Simulation summary

Compound & Symmetry & Case & Theory & Remark & Result & expt. \\
\hline
TaZn$_{16}$Si$_{15}$O$_{48}$ & P1 & - & DFT (r2SCAN) & - & enthalpy of formation -2.44 eV/atom & - \\
CuCd$_{2}$P$_{2}$O$_{8}$ & P2$_{1}$/c & - & r2SCAN+U & - & enthalpy of formation -2.01 eV/atom & - \\
In$_{2}$ZnGeN$_{4}$(1 1 0) & Pmn2$_{1}$ & - & DFT (r2SCAN) & - & ionization energy 5.38 eV & - \\
Al$_{5}$Cu$_{5}$Sr$_{2}$ & Cmmm & slab: large & DFT (r2SCAN) & −0.81 eV on another face & ΔE_H* (r2SCAN) -0.544 eV & - \\
ScAgBa$_{2}$O$_{4}$ & P4/mmm & - & DFT (r2SCAN) & - & ρ$_{calc}$ 5.71 g/cm³; crystal binding energy relative to isolated atoms 5.51 eV/atom & - \\
NaCdVO4 & Cmcm & - & DFT (r2SCAN) & - & bulk modulus 91 GPa & - \\
La3U2O10 & C2/m & (010) surface & DFT (r2SCAN) & - & surface energy 1.32 J/m^2 & - \\
ZrPbO$_{3}$ & Amm2 & - & DFT (r2SCAN) & - & average volume per atom 14.7 Å^3/atom & volume 14.36 Å³/atom (diffraction) \\
VDyO$_{3}$ & Pnma & - & r2SCAN+U & 4f moments left out & magnetic polarization J 0.00 T; energy of the lowest non-ferromagnetic order relative to the ferromagnetic state -27 meV per magnetic atom & - \\
full-Heusler BiAuSr$_{2}$(3 3 1) & - & - & DFT (r2SCAN) & - & surface energy 0.54 J/m^2 & - \\
Sr7ZnAl16Si16O64 & P1 & - & DFT (LDA) & - & net spin moment 0.00 μB/atom & - \\
Hg$_{5}$TeS$_{4}$(1 0 0) & I$\bar{4}$m2 & - & r2SCAN+rVV10 & - & surface energy 0.32 J/m^2 & - \\